Q: What does DFT (r2SCAN) give for rhombohedral BaMg(CO3)2 (barium magnesium carbonate) (space group R3m)?
A: The E_f is -2.28 eV/atom.
Experiment gives BaMg(CO3)2 (R-3c) a formation enthalpy of -2351 kJ/mol, or -2.437 eV/atom (298.15 K, temperature dependence of the solubility product).

Task: estimate the HSE06+D3 result for triclinic CdAsO2Cl (space group P1).
Answer: E_f -1.23 eV/atom

Task: estimate the DFT (PBE) result for HfNI (space group R-3m).
Answer: E_f -1.37 eV/atom

Task: estimate the rev-vdW-DF2 result for monoclinic TlMoBr4 (space group C2).
Answer: E_f -0.65 eV/atom